DFT results

MnSc₂O₄ in Fd-3m by r2SCAN+U -> maximum local moment m_max 4.13 Bohr magnetons, saturation magnetic polarisation Js 0.00 T, min(E_non-FM) − EFM -6 meV per magnetic atom
bismuth(III) oxide (Bi₂O₃) in Fd-3m by r2SCAN+rVV10 -> volume 17 Å^3/atom; vs lab value: Bi2O3 (P-421c): volume 16.88 Å³/atom (diffraction)
YPdAl in Pnma by r2SCAN meta-GGA -> volume 20 Å^3/atom
(NH₄)₂(Br₃)Br in P-42m by r2SCAN+rVV10 -> volume 15 Å^3/atom
phosphorus (P) in Pm-3m by GGA-PBE -> crystal density 3.51 g/cm^3, E_hull (compound itself excluded from the hull) 129 meV atom⁻¹, cohesive energy per atom 3.38 eV per atom, N(EF) 0.32 per eV per atom; vs lab value: P (white, I-43m): cohesive energy 75 kcal/mol (enthalpy of atomization at 300 K); P (yellow, I-43m): density 1800 kg/m³
BaMnN₂ in I-42d by r2SCAN meta-GGA -> volume 16 Å^3/atom
Rb₄K₅Br₉ in I4/mmm by GGA-PBE -> magnetic moment 0.0 μB per atom
ThFe₂Si₂ in I4/mmm by GGA-PBE -> volume 16 Å^3/atom